Simulation summary

Ti3Se2O4 in C2, no. 5 by MACE-MPA-0 (machine-learned potential) => V/N 25.2 Å³ per atom
TiSSe in P3m1, no. 156 by PBE+D3(BJ) => V/N 19.4 Å³ per atom
ordered Ga0.5Al0.5As0.5P0.5 in Pmm2, no. 25, under 4.5 GPa pressure by GFN1-xTB (tight binding) => V/N 20.9 Å³ per atom
RuCo2NiSi4 in R-3m, no. 166 by DFT-PBE => V/N 11.4 Å³ per atom
Hf2ZrRuN4 in Pmmm, no. 47, ε_biax = +1.6% in the (001) plane by DFT-r2SCAN => V/N 11.5 Å³ per atom
SnGe7 in P-43m by DFT-PBE => V/N 25.6 Å³ per atom
hexagonal BaTiO3 in P63/mmc, +2% uniaxial strain along [1-100] by rigid-ion Morse (force field) => V/N 13.4 Å³ per atom; vs observed: unstrained BaTiO3 (P63/mmc): volume 13.21 Å³/atom (296 K, diffraction)
ordered ZnGe0.5Si0.5N2 in Pc, no. 7, ε_biax = -3% in the (010) plane by DFT-PBEsol => V/N 10.4 Å³ per atom
wurtzite CdS in P63mc by DFT-r2SCAN => V/N 25.5 Å³ per atom; vs observed: volume 25.12 Å³/atom (diffraction)
Ti12In2TlSn in P-6m2, no. 187 by MACE-MPA-0 (machine-learned potential) => V/N 18.1 Å³ per atom
HfZr2N3 in Cm, no. 8, -1.2% uniaxial strain parallel to [001] by DFT-PBEsol => V/N 11.6 Å³ per atom
otavite (cadmium carbonate), ε_biax = -0.75% in the (10-10) plane by DFT-r2SCAN => V/N 11.5 Å³ per atom; vs observed: unstrained CdCO3 (R-3c): volume 11.39 Å³/atom (diffraction)
ordered Cd0.5Zn0.5S0.5Se0.5 in P3m1, no. 156, under 2 GPa pressure by DFT (LDA) => V/N 22.0 Å³ per atom
strontium hydride in Fm-3m, no. 225 by DFT-PBE => V/N 16.9 Å³ per atom; vs observed: SrH2 (Pnma): volume 14.93 Å³/atom (293 K, diffraction)
fcc palladium, ε_biax = +1% in the (001) plane by MEAM (force field) => V/N 14.8 Å³ per atom; vs observed: unstrained Pd (Fm-3m): volume 14.71 Å³/atom (diffraction)
Li2InN in Cmcm, no. 63 by PET-MAD-S 1.6 (machine-learned potential) (remark: doubtful: it relaxed to a cell whose proportions differ from the given one's by over 8%) => V/N 12.9 Å³ per atom
ordered InP0.6As0.4 in I-4m2, no. 119 by DFT-PBEsol => V/N 26.5 Å³ per atom
Ge2SiN4 in Imma, no. 74 by MACE-MPA-0 (machine-learned potential) => V/N 9.5 Å³ per atom
Pt3NiAl4 in R3 by EAM (force field) => V/N 14.8 Å³ per atom
wurtzite aluminum arsenide in P63mc, no. 186 by DFT-PBE => V/N 23.7 Å³ per atom; vs observed: AlAs (F-43m): volume 22.67 Å³/atom (diffraction)
MgLa6Al in P4/mmm by DFT-PBEsol => V/N 30.3 Å³ per atom
Sr3Hf2TaO9 in P-3m1, no. 164 by DFT-PBEsol => V/N 13.5 Å³ per atom
Y2Ga3N5 in I4/mmm, no. 139 by DFT-PBE => V/N 12.3 Å³ per atom
TaSiCSn in P3m1, no. 156, under 5 GPa pressure by WC => V/N 16.1 Å³ per atom